Band gap: calculated and measured

galena (PbS). Calculations give 0.76 eV with GW (G0W0@PBEsol), 0.47 eV with PBE, 0.18 eV with LDA, 0.72 eV with GW (G0W0@PBE) and 1.18 eV with mBJ. In the lab it is 0.4 eV (galena) and 0.41 eV (bulk).

tetragonal Mo2B. Calculations give 0.00 eV with TM, 0.00 eV with PBEsol, 0.00 eV with PBE, 0.00 eV with rMGGAC and 0.00 eV with r2SCAN. In the lab it is 0 eV (a metal, no gap).

L12 Mn3Pt. Calculations give 0.00 eV with LAK, 0.00 eV with PBE, 0.00 eV with WC, 0.00 eV with LDA and 0.00 eV with mBEEF. Measurements give 0 eV (cubic L1_2, metallic, no gap).

Cd2P3I (C2/c). Calculations give 1.05 eV with PBEsol, 2.44 eV with PBE0@PBE, 1.41 eV with r2SCAN, 1.07 eV with PBE and 1.80 eV with HSE06. Experiment gives 1.74 eV (powder).